We ran HISS on SnP2S6 [R3, #146] (structure relaxed with r2SCAN+rVV10) and found that its theoretical E_gap is 2.58 eV. When SnP2S6 (R3) is measured, the band gap is 2.3 eV (layered rhombohedral R3, single crystal, UV-Vis-NIR transmission). We ran HSE06, corrected for spin-orbit coupling on SnZrS3 [Pnma, #62] and found that its theoretical E_gap is 1.72 eV. Experiment gives it a band gap of 1.21 eV (powder, optical measurement). When BiTeCl [P63mc] is calculated with PBE+D3, the theoretical E_gap is 1.21 eV. Measurements on BiTeCl (P63mc) find a band gap of 0.7 eV (polar hexagonal layered, optical spectroscopy). When alpha-Al2O3 [R-3c] is calculated with B3LYP, the theoretical E_gap is 8.41 eV. In experiments on it, the band gap is 9.0 eV. When β-PbO2 [P4_2/mnm, #136] is calculated with HSEsol, the theoretical E_gap is 0.31 eV. In the lab, it shows an optical gap of 1.7 eV (β). We ran HISS on Bi2Fe4O9 [Pbam] (on the r2SCAN+U structure) and found that its theoretical E_gap is 4.55 eV. Measurements on it find a band gap of 2.1 eV (approximate value). When GaSm4SbS9 [Aea2, #41] is calculated with optB88-vdW (remark: 4f levels left out), the theoretical E_gap is 2.14 eV. Experimentally, it has a band gap of 2.23 eV (orthorhombic). We ran B3LYP on CsVO3 [Pbcm] (remark: it relaxed far from the starting structure) and found that its theoretical E_gap is 4.81 eV. In experiments on it, the band gap is 3.1 eV (powder, 295 K, diffuse reflectance). We ran r2SCAN0 on chalcopyrite AlCuSe2 (at the r²SCAN equilibrium geometry) and found that its theoretical E_gap is 3.26 eV. When AlCuSe2 (I-42d) is measured, the band gap is 2.67 eV (295 K). When CdP4 [P2_1/c, #14] is calculated with HSEsol, the theoretical E_gap is 0.81 eV. When it is measured, the band gap is 1.15 eV (monoclinic, polycrystal, thermal gap from electrical measurements, resistivity and Hall constant). We ran DD-r2SCANH on α-MgH2 (at the r²SCAN equilibrium geometry) and found that its theoretical E_gap is 6.16 eV. When NiTa2O6 [P42/mnm] is calculated with optB86b-vdW, the theoretical E_gap is 1.36 eV.